Simulation summary

Mg3Zn4O7 [R3m, No. 160], R3m configuration, 14% heteroatomic pairs | MACE-MPA-0 (machine-learned potential) | relative energy vs. the R3m ordering with 29% heteroatomic pairs 3.278 meV/atom
Rh3Pb2Se2 [R-3m] | PBE | density of states within about 0.2 eV of the Fermi energy 0.481 states/eV per atom
CuPt-ordered Ga2PAs, [0001] axis strained uniaxially by +2.4% | PET-OMat-S (machine-learned potential) | strain energy E_s 5.276 meV/atom | uniaxial stress (+ tensile, − compressive) 3.116 GPa
ZrCd [P4/nmm] | PBE | density of states within about 0.2 eV of the Fermi energy 0.730 states/eV per atom | average band velocity magnitude at E_F 4.012 10⁵ m/s | isotropically averaged Drude plasma energy 4.652 eV | ħω_p,ab 4.801 eV | Drude plasma energy ħω_p along the c axis 4.338 eV | ρ × λ (directional average) 12.83 10⁻¹⁶ Ω m²
LaScAlBiO6 [Pm, No. 6] | PBEsol | mass per unit volume 6.533 g/cm3 | mean NN distance 1.999 Å | a 4.890 Å | b-axis length 3.501 Å | c-axis lattice parameter 7.678 Å | lattice angle β of the conventional cell 94.04 deg
NaCl-type SnSe | RPBE | mean atomic volume 28.7 Å³ per atom; vs measured: volume = 27.27 Å³/atom (diffraction)
In6PAs5 [Pm, No. 6], shear strain of +4.5% between the [001] and [100] directions | MACE-MPA-0 (machine-learned potential) | strain energy E_s 3.408 meV/atom | shear stress component 0.821 GPa
SrAl2TiO6 [I-42m, No. 121] | r2SCAN | conduction-band effective mass 1.40 m_0
Heusler TmAu2In [Fm-3m] | PBE | magnetic moment 0.34 μB per atom
YNbO4 [P21/c, No. 14] | vdW-DF (remark: doubtful: it includes the strain energy of another functional's geometry) | enthalpy of formation -3.32 eV per atom
perovskite NaZnF3, (001) biaxial strain, ε_∥ = +3%, ε_⊥ = 0 | CHGNet 0.3.0 (machine-learned potential) | strain energy E_s 9.720 meV/atom | average in-plane normal stress (+ tensile, − compressive) 3.928 GPa
TiWN [P3m1, No. 156], [0001] axis strained uniaxially by -1.5% | PBE | mean ε_trans 0.465 %